DFT results

Formula; Symmetry; Case; Theory; Remark; Result; measured
Sc₃Ag₃VTe₈; R3̄m, No. 166; -; HSE06; -; "electronic DOS in a window of about ±0.4 eV centered on the Fermi energy 0.230 states/eV per atom; spin polarization near the Fermi level 9.90 %; largest on-site spin moment 2.073 μ_B"; -
Ta₂Ir₅RuGe₄; I4/mmm, No. 139; -; LDA; -; electronic DOS in a window of about ±0.4 eV centered on the Fermi energy 0.457 states/eV per atom; -
UOsB₄; Cmmm, No. 65; -; LDA; doubtful: the average over energy may be far from the value at the Fermi level itself, and can even change the other way; electronic DOS in a window of about ±0.4 eV centered on the Fermi energy 0.891 states/eV per atom; -
AgSbH₆; P4/mmm, No. 123; ordered, space group P4/mmm, 33% unlike pairs; SOGGA; -; "electronic DOS in a window of about ±0.4 eV centered on the Fermi energy 0.146 states/eV per atom; relative energy vs. Fm3̄m ordering 68.60 meV/atom"; -
La₃TiAl₂O₉; P3̄m1, No. 164; at p = 6 GPa; PBEsol; -; "electronic DOS in a window of about ±0.4 eV centered on the Fermi energy 0.328 states/eV per atom; spin polarization near the Fermi level 43.10 %; largest on-site spin moment 0.496 μ_B"; -
Mn₂Pt₃Pd₃; P1, No. 1; -; PBEsol; -; "electronic DOS in a window of about ±0.4 eV centered on the Fermi energy 0.906 states/eV per atom; largest on-site spin moment 3.475 μ_B"; -
BaCa₂Zn₁₁; Immm, No. 71; under +1.12% shear between [001] and [100]; HSE06; -; "electronic DOS in a window of about ±0.4 eV centered on the Fermi energy 0.301 states/eV per atom; strain energy per atom 0.168 meV/atom; shear stress component 0.245 GPa"; -
In₅GaAlAs₇; R3m, No. 160; -; vdW-DF-cx; -; electronic DOS in a window of about ±0.4 eV centered on the Fermi energy 0.480 states/eV per atom; -
WTi₂VO₈; P2/m, No. 10; -; r2SCAN; -; "electronic DOS in a window of about ±0.4 eV centered on the Fermi energy 0.324 states/eV per atom; spin polarization near the Fermi level 31.24 %; largest on-site spin moment 1.716 μ_B"; -
PdGe₂; Cmce, No. 64; -; HSE06; -; electronic DOS in a window of about ±0.4 eV centered on the Fermi energy 0.295 states/eV per atom; -
AuCrTe₂; Cm, No. 8; -; PBEsol; not the ground state; "electronic DOS in a window of about ±0.4 eV centered on the Fermi energy 0.374 states/eV per atom; largest on-site spin moment 2.747 μ_B"; -
Ti6MoCu; Pmmm; -; PBEsol; doubtful: it relaxed to a cell whose proportions differ from the given one's by over 8%; "electronic DOS in a window of about ±0.4 eV centered on the Fermi energy 1.310 states/eV per atom; relative energy vs. I4/mmm ordering -0.705 meV/atom"; -
SnGe₁₀C₃; Imm2, No. 44; -; PBEsol; -; electronic DOS in a window of about ±0.4 eV centered on the Fermi energy 0.216 states/eV per atom; -
UIrSi; Pnma, No. 62; +1% equibiaxial strain in (001); PBEsol; -; "electronic DOS in a window of about ±0.4 eV centered on the Fermi energy 1.731 states/eV per atom; spin polarization near the Fermi level 42.10 %; largest on-site spin moment 0.981 μ_B; strain energy per atom 2.012 meV/atom; ⟨σ∥⟩ (tension positive) 1.824 GPa"; -
HfZr₂Mn₃; P3̄m1, No. 164; ferromagnetic; r2SCAN; doubtful: the average over energy may be far from the value at the Fermi level itself, and can even change the other way; electronic DOS in a window of about ±0.4 eV centered on the Fermi energy 1.332 states/eV per atom; -
Rh4CuZnGa2; I4mm; -; vdW-DF-cx; -; electronic DOS in a window of about ±0.4 eV centered on the Fermi energy 0.621 states/eV per atom; -
Ti₈C₂N₃; C2/m, No. 12; at p = 6 GPa; r2SCAN; -; electronic DOS in a window of about ±0.4 eV centered on the Fermi energy 0.491 states/eV per atom; -
Cr3Te2Se2; C2/m; no spin; r2SCAN; -; "electronic DOS in a window of about ±0.4 eV centered on the Fermi energy 1.035 states/eV per atom; E − E(FM start) 1401 meV per Cr atom"; -
hexagonal vanadium diboride; -; -; SOGGA11; -; electronic DOS in a window of about ±0.4 eV centered on the Fermi energy 0.496 states/eV per atom; -
HfMoSn₂S₈; C2/m, No. 12; +1.6% equibiaxial strain in (001); PBEsol; -; "electronic DOS in a window of about ±0.4 eV centered on the Fermi energy 0.462 states/eV per atom; strain energy per atom 2.817 meV/atom; ⟨σ∥⟩ (tension positive) 1.301 GPa"; -
Pd₅PtSn₈; P2/m, No. 10; under +3.6% shear between [001] and [010]; PBEsol; -; "electronic DOS in a window of about ±0.4 eV centered on the Fermi energy 0.355 states/eV per atom; strain energy per atom 3.545 meV/atom; shear stress component 1.541 GPa"; -
Co₆Li₂CdSi₃; Cmmm, No. 65; -; r2SCAN; doubtful: a missing or small moment may come from starting with too little spin, or none; electronic DOS in a window of about ±0.4 eV centered on the Fermi energy 0.488 states/eV per atom; -
TaSn₂; Fddd, No. 70; -; PBEsol; -; electronic DOS in a window of about ±0.4 eV centered on the Fermi energy 0.507 states/eV per atom; -
LaFeN2; P3121; -; PBEsol; -; "electronic DOS in a window of about ±0.4 eV centered on the Fermi energy 0.678 states/eV per atom; spin polarization near the Fermi level -0.67 %; largest on-site spin moment 0.582 μ_B"; -
Hf2Ir2Co2InGa; I-4; -; PBEsol; -; "electronic DOS in a window of about ±0.4 eV centered on the Fermi energy 0.540 states/eV per atom; spin polarization near the Fermi level -1.43 %; largest on-site spin moment 0.942 μ_B; energy relative to the P4̄m2 ordering with 100% unlike pairs 85.37 meV/atom"; -
CoIn2; Fddd; at 5 GPa; r2SCAN; -; electronic DOS in a window of about ±0.4 eV centered on the Fermi energy 0.834 states/eV per atom; -
La2Ag3Sn6; I4mm; -; r2SCAN; -; electronic DOS in a window of about ±0.4 eV centered on the Fermi energy 0.406 states/eV per atom; -
Sn3V3C4Ge2; Pmm2; -; BEEF-vdW; -; electronic DOS in a window of about ±0.4 eV centered on the Fermi energy 0.702 states/eV per atom; -
PrAg7O12; Im-3; -; OFR2; -; electronic DOS in a window of about ±0.4 eV centered on the Fermi energy 0.333 states/eV per atom; -
Co; Fm-3m; spins parallel; r2SCAN; -; "electronic DOS in a window of about ±0.4 eV centered on the Fermi energy 0.752 states/eV per atom; spin polarization near the Fermi level -65.91 %; largest on-site spin moment 1.944 μ_B"; Co (cubic close-packed (fcc), nanocrystalline, Fm-3m): ordered moment 1.8 μB (film, 21.6 nm, for Co, 300 K, SQUID magnetometry)
TaW₄MoAs₆; P3m1, No. 156; -1.6% uniaxial strain parallel to [0001]; v2-sregTM; -; electronic DOS in a window of about ±0.4 eV centered on the Fermi energy 0.951 states/eV per atom; -
triclinic copper tungstate; P1̄, No. 2; at p = 3 GPa; PBEsol; -; electronic DOS in a window of about ±0.4 eV centered on the Fermi energy 0.491 states/eV per atom; -